First-principles data

Crystal, Symmetry, System, Theory, Remark, Result, expt.
Ga₂AlN₃, P3̄m1, -, r2SCAN+D3(BJ), -, volume 15.4 Å³/atom, -
Cd2SnHg3Te6, Cm, at 6 GPa, PBEsol, -, density of states within about 0.4 eV of the Fermi level 0.331 states/eV per atom, -
CoCdO₂, P4/mmm, -, r2SCAN, -, net magnetic moment 0.75 μB/atom, -
UGe2, Cmmm, +3% biaxial strain in the (100) plane, LDA, -, volume 19.4 Å³/atom, -
Ga₄ScZr, P6/mmm, -, r2SCAN+SOC, -, volume 17.4 Å³/atom, -
TiMo₃Se₄Te₄, Pm, -, r2SCAN+rVV10, -, density of states within about 0.4 eV of the Fermi level 0.355 states/eV per atom, -
InKCl₃, R3, -, HSE06, -, formation energy -1.53 eV/atom, -
CrMo3C2N2, P3m1, -, r2SCAN, -, density of states within about 0.2 eV of the Fermi level 0.371 states/eV per atom; shear modulus (Hill average) 247.6 GPa; Young's modulus (Hill average) 604.9 GPa; elastic constant C11 633.6 GPa; elastic constant C12 177.8 GPa; elastic constant C13 211.3 GPa, -
AgMg₂O₆Br, R3, -, SevenNet-l3i5 (machine-learned potential), -, volume 11.3 Å³/atom, -
Bi₂Sr₃, R3̄c, -, LDA, doubtful: it includes the strain energy of another functional's geometry, formation energy -0.85 eV/atom, -
Ni, Pm-3n, -, r2SCAN, -, volume 10.7 Å³/atom, "Ni (Fm-3m): volume = 10.94 Å³/atom (293 K, diffraction)"
Ag5Cu3, P2/m, -, r2SCAN+SOC, -, density of states within about 0.2 eV of the Fermi level 0.298 states/eV per atom, -
Fe9Al2Ga, C2/m, Immm order, r2SCAN, -, net magnetic moment 1.77 μB/atom, -
Ga₄Co₃Pt, R3, on the lattice of PtPd3Ga4, PBEsol, -, net magnetic moment 0.33 μB/atom, -
KBr₃, R3̄m, -, r2SCAN, -, volume 47.0 Å³/atom, -
La3Y2LuO9, P3m1, -2.25% biaxial strain in the (10-10) plane, r2SCAN, -, "energy relative to the unstrained cell 4.875 meV/atom; mean in-plane stress, positive in tension -2.355 GPa", -